We ran PBEsol on HfTi2C3 in I4/mmm and found that its lowest q = 0 optical phonon frequency ν_opt (minus sign if imaginary) is 180.2 1/cm, its basal-plane ρe-ph at 300 K is 21.50 micro-ohm cm, its phonon contribution to the c-axis resistivity at 300 K is 17.45 micro-ohm cm, its λep is 0.194 and its electron mean free path (EMFP) at 300 K is 18.94 nm.
We ran r2SCANh on Li4ZnCd3As4 in P-43m and found that its calculated electronic band gap is 1.15 eV.
We ran PBEsol on zincblende CdS in F-43m, #216 (P = 2 GPa) (remark: without LO-TO splitting) and found that its highest Γ-point phonon frequency is 248 1/cm. As measured, CdS (F-43m) has a highest zone-centre phonon of 246 cm⁻¹ (film, 4.1 nm, 100 K, in situ resonant Raman).
When macedonite (PbTiO3) (biaxially strained by -1.6% in the (001) plane) is calculated with PBEsol, the (001) out-of-plane strain is 5.564 %.
We ran PET-MAD-S 1.6 (machine-learned potential) on famatinite-type InGa3P4 in I-42m, #121 and found that its volume is 21.5 A^3/atom.
When quartz (SiO2) in P3_121, #152 is calculated with PBEsol, the lowest q = 0 optical phonon frequency ν_opt (minus sign if imaginary) is 121.5 1/cm.
We ran r2SCAN on Ti in P6/mmm (at 12 GPa) and found that its density of states within about 0.2 eV of the Fermi energy is 0.799 states/eV per atom, its ⟨vF⟩ is 2.451 10⁵ m/s, its Drude ħω_p (rms average over x, y and z) is 3.508 eV, its in-plane Drude plasma frequency is 3.476 eV, its Drude ħω_p (c-axis component) is 3.570 eV and its direction-averaged ρλ is 13.24 10⁻¹⁶ Ω m². In the lab, Ti (P63/mmc) at ambient pressure shows a plasma energy of 2.52 eV (Drude fit by eye to infrared optical constants).
When LaZn in Pm-3m is calculated with PBEsol, the lattice parameter along the a axis is 3.689 Å, the crystal density is 6.755 g/cm^3, the mean nearest-neighbour distance is 3.195 Å, the distance from zinc to the closest atom in its first coordination shell is 3.195 Å and the largest Zn–ligand distance in the first coordination shell is 3.195 Å. As measured, LaZn (Pm-3m) has a = 3.76 Å (B2).